Sr2Mn(OH)6 (P21/c): theory against experiment

Volume. Calculations give 9.88 Å³/atom with r2SCAN+U. Experiment gives 9.65 Å³/atom (298 K, diffraction).